First-principles data

Compound & Symmetry & experiment & Functional & Bulk modulus [GPa] \\
\hline
Rb2PaTaO6 & Fm-3m & - & r2SCAN & 170 \\
Cu5CdV2O12 & Pn-3, No. 201 & - & r2SCAN & 208 \\
hafnium germanate & I4_1md, No. 109 & HfGeO4 (I41/a): bulk modulus = 242 GPa (high-pressure angle-dispersive powder X-ray diffraction) & r2SCAN & 225 \\
CaPaSb2 & P4/mmm, No. 123 & - & r2SCAN & 59 \\
PdPtZnPb & Cmcm & - & r2SCAN & 121 \\
Na2HgSiO4 & Pc & - & r2SCAN & 73 \\
LiCa3GaAs2S2 & P2/m, No. 10 & - & r2SCAN & 57 \\
WMoNi2P4 & P-6m2, No. 187 & - & r2SCAN & 202 \\
KY4Ge5 & Cmcm, No. 63 & - & PBEsol & 46 \\
Cs8(NO2)(N3)7 & Pc & - & r2SCAN & 18 \\
ThCo & P6_3/mmc, No. 194 & - & r²SCAN+rVV10 & 110 \\
CsSc3Te5 & C2/m & - & r2SCAN & 28 \\
CsRb3V4F12 & P6_3/mmc, No. 194 & - & r²SCAN+U & 37 \\
Nb6Si7As5 & P4mm, No. 99 & - & r2SCAN & 161 \\
Sc2ZrN & P6_3/mmc, No. 194 & - & r2SCAN & 103 \\
Zn2Al3Sb3Te2 & Imm2, No. 44 & - & r²SCAN+rVV10 & 54 \\
K8Tl3Ta2O6F9 & I4mm & - & r2SCAN & 50 \\
Na2Ge2O3 & I2_13, No. 199 & - & r2SCAN & 43 \\
Al5Si & Cmmm & - & r2SCAN & 92 \\
Zn3Ga2Sn2SiN8 & Pc, No. 7 & - & r2SCAN & 175 \\
V3Cu4 & Fmmm, No. 69 & - & PBEsol & 180 \\
W3Mo3Re2Si16 & Pmmm, No. 47 & - & r2SCAN & 230 \\
Cs5Y6CuSe12 & P321, No. 150 & - & r²SCAN+rVV10 & 30 \\
ScAu2Ga & Amm2 & - & r2SCAN & 100 \\